GeC$_{5}$Si$_{2}$ [Cm]; LAK; calculated E$_{g}$^dir: 2.421 eV
InAlPAs [Pmm2]; GGA-PBEsol; first-shell P bond distance (max.): 2.544 Å
CSi2N4 [P21/m]; PET-OMAD-S (machine-learned potential); V/N: 9.0 Å³ per atom
Ta$_{2}$NbC$_{3}$ [Ima2], in the unit cell of Ta$_{2}$NbN$_{3}$; WC; calculated bandgap energy: 0.00 eV
K$_{4}$Ag$_{2}$AsBi [Amm2]; PET-MAD-S 1.6+D3(BJ) (machine-learned potential); V/N: 31.6 Å³ per atom
TiMoN$_{2}$ [P3m1]; GGA-PBEsol; electronic DOS in a window of about ±0.2 eV centered on the Fermi energy: 0.415 states/eV per atom; mean carrier speed at the Fermi energy: 2.492 10⁵ m/s
W$_{2}$In$_{2}$PC [Amm2]; MACE-MPA-0 (machine-learned potential); formation energy per atom: 0.25 eV atom⁻¹
NaTi$_{2}$Cr$_{6}$O$_{13}$ [R$\bar{3}$]; PBE+U; maximum spin magnetic moment on a single atom: 3.100 Bohr magnetons
MgHgZn2O4 [P3m1], +4.5% shear strain between [0001] and [1-100]; PET-OMAD-S (machine-learned potential) (remark: without LO-TO splitting); highest Γ-point phonon frequency: 588 cm-1
WCr$_{2}$B$_{3}$ [C2/m]; GGA-PBEsol; formation energy per atom: -0.49 eV atom⁻¹
Co3NiCu3Zn [P-6m2], at 8 GPa; LDA; magnetization M: 0.62 μ_B/atom
Al$_{3}$InP$_{4}$ [P$\bar{4}$3m], uniaxial [001] strain of -1%; GGA-PBEsol; E$_{strained}$ − E$_{unstrained}$: 0.521 meV per atom; uniaxial stress (tension positive): -0.732 GPa
TiN [P6$_{3}$/mmc]; GGA-PBE; V/N: 9.9 Å³ per atom; vs experiment: TiN (Fm-3m): volume 9.49 Å³/atom (diffraction)
TiNbSi$_{4}$ [F222], -1.2% isotropic strain within the (010) plane; PET-OMat-S (machine-learned potential); V/N: 14.2 Å³ per atom
CuFePt$_{2}$F$_{12}$ [P$\bar{1}$], uniaxial [100] strain of -2.25%; AM05; calculated bandgap energy: 0.00 eV
Al$_{2}$PAs [R3m]; PBE+D4; V/N: 21.5 Å³ per atom
V$_{2}$NbN$_{3}$ [P$\bar{6}$], ε$_{biax}$ = +2.25% in the (0001) plane, all other strains zero; LDA; electronic DOS in a window of about ±0.2 eV centered on the Fermi energy: 0.271 states/eV per atom; E$_{strained}$ − E$_{unstrained}$: 22.50 meV per atom; direction-averaged in-plane stress σ$_{ip}$ (positive for tension): 16.20 GPa
YPt$_{2}$Ga$_{2}$ [I4/mmm], -4.5% isotropic strain within the (110) plane; GGA-PBE (remark: doubtful); E$_{strained}$ − E$_{unstrained}$: 16.55 meV per atom
Ag5CuSn2 [Pmm2]; LDA; V/N: 17.0 Å³ per atom
Al5As4Sb [I-4m2]; GGA-PBEsol; V/N: 24.1 Å³ per atom
Pb4Nb2O9 [P-3m1], at 8 GPa; SevenNet-0 (machine-learned potential); V/N: 15.2 Å³ per atom
AuGaTe$_{2}$ [P4/mmm], P4/mmm-ordered, unlike-pair fraction 50%; GGA-PBEsol (remark: doubtful: it includes the strain energy of another functional's geometry); relative energy vs. P4/nmm ordering: -3.362 meV per atom
Hf$_{3}$TaS$_{6}$Se$_{2}$, two-dimensional crystal, in-plane ε$_{xx}$ = ε$_{yy}$ = +1.5%; GGA-PBE; E$_{vac}$ − E$_{F}$: 5.28 eV
MgZn$_{5}$S$_{6}$ [P3m1]; GGA-PBEsol; V/N: 19.7 Å³ per atom